| formula | space group | theory | remark | theoretical E_gap [eV] | experimental value |
|---|---|---|---|---|---|
| Ti4Nd2O11 | C2/c | HSE06 | 4f levels left out | 4.89 | - |
| SrCuS2O8 | P-1 | r²SCAN | - | 1.29 | - |
| Zn8Mg3Ba3 | Immm | r²SCAN | - | 0.00 | - |
| MnTl3Rb3Cl8 | R-3m | HSE06 | - | 4.80 | - |
| C28H20Cl6FeN4 | P-1 | HSE06 | - | 3.12 | - |
| NaMnC2O6 | P-1 | HSE06 | - | 2.99 | - |
| IrBaH5 | Pna21 | HSE06 | - | 3.65 | - |
| CuLi2Cl4 | C2/m | HSE06 | - | 2.98 | - |
| Mn13Ge2 | P-1 | r²SCAN | - | 0.00 | - |
| Ti5Sr4BaO15 | P4/mmm | HSE06 | - | 3.29 | Ba0.2Sr0.8TiO3 (alloy, Pm-3m): smallest direct gap 3.63 eV (film, optical transmission) |
| C14H8Cl2N4 | P21/c | r2SCAN+rVV10 | - | 1.71 | - |
| C34H42Si4 | P-1 | HSE06 | - | 1.75 | - |
| InRhHf4 | P4/mmm | r²SCAN | - | 0.00 | - |
| rhombohedral SnCdO3 | - | HSE06 | - | 2.79 | band gap 3.07 eV (ilmenite) |
| ordered Ba0.8Sr0.2O | I4/m | HSE06 | - | 3.49 | - |
| LiCmTiO4 | P4/nmm | HSE06 | - | 3.34 | - |
| Sr3Hg2P4 | C2/m | HSE06 | - | 0.00 | - |
| BaAgBi | P-6m2 | HSE06 | - | 0.00 | - |
| C16H16N2O2S2 | C2/c | HSE06 | - | 4.81 | - |
| VMgRbCl6 | C2 | HSE06 | - | 3.01 | - |
| PuAu2Na2Se4 | C2/m | r²SCAN | - | 0.00 | - |
| Zn2Sc3Si3 | Cmcm | r²SCAN | - | 0.00 | - |
| MgAg2SiTe4 | I-42m | GW (G0W0 from r2SCAN) | - | 1.64 | - |
| InAgCa4N2 | Amm2 | HSE06 | - | 0.00 | - |
| Ca3BN3 | P4/mmm | HSE06 | - | 1.33 | - |
| ordered NaBr0.75Cl0.25 | Pm-3m | HSE06 | - | 5.73 | - |
| V4MnCu3O14 | P1 | HSE06 | - | 2.10 | - |
| LaPtZn2Si | Imm2 | r²SCAN | - | 0.00 | - |
| PuBr2F4 | P-1 | HSE06 | - | 0.00 | - |
| Sn3Pt4Sr2Si | P-4m2 | r²SCAN | - | 0.00 | - |
| MoCa2SrO6 | P21/c | HSE06 | - | 3.69 | - |
| CH3Cl3Sn | Pnma | r2SCAN+rVV10 | - | 4.21 | - |